{"formula": "SnAg2MgSe4", "sg": "I-42m, No. 121", "case": "silicon dopant on a tin site, 1 out of 4", "xc": "RS-DDH", "theoretical width of the largest electronic gap close to E_F [eV]": 1.156, "theoretical occupied-unoccupied gap [eV]": 1.156}
{"formula": "chalcopyrite CuGaS2", "sg": "I-42d", "case": "Ta substituting for Ga, 1 in 8", "xc": "HSE06", "theoretical width of the largest electronic gap close to E_F [eV]": 0.794, "theoretical occupied-unoccupied gap [eV]": 0.750, "total spin magnetic moment of the cell [μ_B]": 2, "maximum local spin moment [μ_B]": 1.247, "experimental value": "undoped CuGaS2 (chalcopyrite, I-42d): band gap = 2.43 eV (300 K)"}
{"formula": "PtTeCl2", "sg": "P-1, No. 2", "xc": "SCAN+rVV10", "conduction-band effective mass [m_0]": 0.48}
{"formula": "ordered Hf0.75Ti0.25S2", "sg": "R-3m, No. 166", "case": "2D form, 3-layer", "xc": "r2SCAN+D3(BJ)", "energy of cleavage [J/m²]": 0.37}
{"formula": "MgZn3S4", "sg": "P-43m", "case": "Bi substituting for S, 1 in 16", "xc": "PBEsol", "theoretical width of the largest electronic gap close to E_F [eV]": 0.786, "theoretical occupied-unoccupied gap [eV]": 0.264, "experimental value": "Zn0.75Mg0.25S (alloy, P63mc): band gap = 3.95 eV (film, 300 K, optical transmission)"}
{"formula": "ilmenite-type MnNaCl3", "case": "(10-11) facet, 5.4 Å thick film", "xc": "HSE12s", "conduction band minimum below the vacuum level [eV]": 2.04}
{"formula": "LaAt3", "sg": "Cmcm, No. 63", "xc": "GAM", "theoretical direct gap E_g,dir [eV]": 0.787}
{"formula": "AuI", "sg": "Cmme", "case": "S substituting for I, 1 in 16", "xc": "r2SCAN+rVV10", "remark": "doubtful: it includes the strain energy of another functional's geometry", "ΔE_sub [eV]": 1.15}